DFT results

Th3Be2Ge2C (R-3m) by DFT (r2SCAN) => shear modulus 87.8 GPa, elastic modulus (E) 212 GPa
CrScO₂F₂ (I4₁md, no. 109) by hybrid DFT (HSE06) => theoretical direct gap Eg^dir 4.13 eV
alpha-AuTi by DFT (r2SCAN) => volume per atom 17 Å³ per atom; vs experiment: AuTi (Pm-3m): volume 17.23 Å³/atom (diffraction)
PtNa₂P (P6₃/mmc, no. 194) by DFT (r2SCAN) => ρ_calc 6.02 g/cm³, cohesive energy per atom 3.33 eV per atom, DOS at EF 0.354 per eV per atom
Sc₂ZnS₄ (Fd3̄m, no. 227) by hybrid DFT (HSE06) => theoretical band-gap energy 1.5 eV; vs experiment: optical gap 2.1 eV (spinel, optical absorption)
CoMnF6 (P21/c) by r²SCAN+U => largest local moment 2.61 μ_B, μ0M 0.72 T, energy of the lowest non-ferromagnetic order relative to the ferromagnetic state 1 meV per magnetic atom
RbAgNd2Se4 (Cmcm) by DFT (PBE) => volume per atom 30 Å³ per atom
Cu₃CsP₂ (P6₃/mmc, no. 194) by DFT (r2SCAN) => magnetization M 0.0 Bohr magnetons per atom
AcICl3 (P-1) by r²SCAN+rVV10 => enthalpy of formation -2.3 eV per atom
half-Heusler PtScSb (F4̄3m, no. 216) by DFT (r2SCAN) => energy change ΔE on giving off solid Sc 2.85 eV per atom
Be₅Fe (F4̄3m, no. 216) by DFT (r2SCAN) => μ0M 0.00 T, magnitude of the spin polarisation P at the Fermi energy 0.0 %, energy of the lowest non-ferromagnetic order relative to the ferromagnetic state -39.7 meV per magnetic atom
MgO₂H₂ (P31m, no. 157) by r²SCAN+rVV10 => magnetization M 0.0 Bohr magnetons per atom
ScRbCl₃ (P6₃/mmc, no. 194) by r²SCAN+rVV10 => enthalpy of formation -2.3 eV per atom
CaYO₄N (Cmm2, no. 35) by hybrid DFT (HSE06) => theoretical band-gap energy 3.4 eV
Au₅RbFr₄ (P4/m, no. 83) by HSEsol => theoretical direct gap Eg^dir 1.74 eV, ρ_calc 8.63 g/cm³, energy relative to competing phases 51 meV/atom
Mn₃Ca₂Sb₂O₁₂ (R3, no. 146) by DFT (r2SCAN) => theoretical direct gap Eg^dir 1.56 eV
NaKSO₄ (Ama2, no. 40) by PBEsol, harmonic => lowest Γ-point optical phonon frequency (PBEsol, negative if imaginary) -68 cm-1, PBEsol maximum zone-center phonon frequency without the nonanalytic term 1124 cm-1, lowest phonon frequency at cell-doubling q-points (PBEsol, negative if imaginary) -79 cm-1, most negative phonon frequency (PBEsol, 0 if no imaginary modes) -79 cm-1, highest phonon frequency calculated with PBEsol 1151 cm-1
Fe₃MnZr₂ (P6₃/mmc, no. 194) by DFT (r2SCAN) => largest local moment 3.05 μ_B, μ0M 0.93 T, magnitude of the spin polarisation P at the Fermi energy 3 %, energy of the lowest non-ferromagnetic order relative to the ferromagnetic state 38 meV per magnetic atom
Hg7F13 (I4/mmm) by DFT (r2SCAN) => enthalpy of formation -1.5 eV per atom
CoThBr6 (R3), bands: r2scan by DFT (r2SCAN) => bandwidth W of the frontier d manifold 1.54 eV, largest transfer integral within the frontier d-band manifold 0.030 eV, energy spread of the frontier d-orbital levels 1.43 eV
Sr₂NaO (Cmme, no. 67) by DFT (r2SCAN) => compression modulus 13 GPa
Fe₃O₂Br₅ (C2, no. 5) by r²SCAN+U+rVV10 => magnetization M 0.0 Bohr magnetons per atom
BiNiO3 (R3c) by r²SCAN+U => enthalpy of formation -1.1 eV per atom
HfBaF₆ (Cmme, no. 67) by DFT (PBE) => ρ_calc 5.78 g/cm³, energy relative to competing phases -15 meV/atom, cohesive energy per atom 5.76 eV per atom
IrMnSr₂O₆ (Cmc2₁, no. 36) by DFT (r2SCAN) => ρ_calc 6.95 g/cm³, energy relative to competing phases 47 meV/atom, cohesive energy per atom 5.29 eV per atom
VCdO₃ (Pnma, no. 62) by DFT (r2SCAN) => volume per atom 13 Å³ per atom; vs experiment: volume 13.39 Å³/atom (diffraction)
LiB₂N₂ (Immm, no. 71) by DFT (r2SCAN) => theoretical direct gap Eg^dir 3.28 eV
Hf₄O₅S₃ (R3, no. 146) by G0W0@r²SCAN => lowest direct r2SCAN+G0W0 bandgap 5.07 eV, lowest direct bandgap relative to the fundamental bandgap (one-shot GW from r2SCAN) 0.43 eV
O3-CoLiO₂ by DFT (PBE) => enthalpy of formation -1.5 eV per atom; vs experiment: formation enthalpy -678.1 kJ/mol (powder, 298 K, high-temperature oxide melt drop solution calorimetry)
PdSi₂O₆ (C2/m, no. 12) by r²SCAN+rVV10 => shear modulus 27 GPa, elastic modulus (E) 70 GPa
TiLaO₃ (Imma, no. 74) by DFT (r2SCAN) => ρ_calc 6.31 g/cm³, energy relative to competing phases 12 meV/atom, cohesive energy per atom 6.94 eV per atom, DOS at EF 0.36 per eV per atom
Cu₂LaBS₄ (I4̄2m, no. 121) by DFT (r2SCAN) => ρ_calc 4.83 g/cm³, energy relative to competing phases 14 meV/atom, cohesive energy per atom 4.78 eV per atom